DFT results

Formula & Symmetry & Case & Functional & Atomic volume [Å³/atom] & measured \\
\hline
monoclinic Zr$_3$HfS$_2$Se$_6$ & Pm & under uniaxial strain of -3% in the [010] direction & SevenNet-0+D3(BJ) (machine-learned potential) & 23.3 & - \\
Bi2RuFeO6 & R3 & +3.6% uniaxial strain along [0001] & GGA-PBEsol & 12.3 & - \\
GaB3N3P & P3m1 & - & r²SCAN+D3(BJ) & 13.1 & - \\
SiSn & Imm2 & +1.2% biaxial strain in the (001) plane & GGA-PBE & 28.2 & - \\
monoclinic Ta$_2$ZrHfSe$_8$ & P2/m & - & rev-vdW-DF2 & 23.3 & - \\
orthorhombic Ga$_8$Y$_3$ & Immm & - & PET-OMat-S (machine-learned potential) & 20.4 & - \\
ScNiP & F-43m & - & GGA-PBEsol & 14.8 & - \\
orthorhombic Ni$_6$Pd$_3$PtFe$_2$ & Pmm2 & - & GGA-PBE & 12.7 & - \\
orthorhombic AlB$_3$N$_4$ & Imm2 & at p = 0.5 GPa & PBE+D3(BJ) & 10.1 & - \\
trigonal MnBPO$_5$ & P3$_1$21 & - & PBE+U & 10.2 & - \\
tetragonal NbScCa$_2$O$_6$ & P4/mmm & - & SevenNet-0+D3(BJ) (machine-learned potential) & 13.1 & - \\
NaReO4 & I41/a & +1.2% biaxial strain in the (001) plane & MACE-MPA-0 (machine-learned potential) & 15.6 & - \\
trigonal NaK$_2$Cl$_3$ & P$\bar{3}$m1 & P3m1 configuration, 17% heteroatomic pairs & GGA-PBE & 29.1 & - \\
wurtzite InAs & P63mc & - & GGA-PBE & 29.6 & InAs (F-43m): volume 27.79 Å³/atom (diffraction) \\
WIr3O8 & P2/m & - & LDA & 10.5 & - \\
tetragonal CuBaTeF & P4/nmm & - & GGA-PBEsol & 22.0 & - \\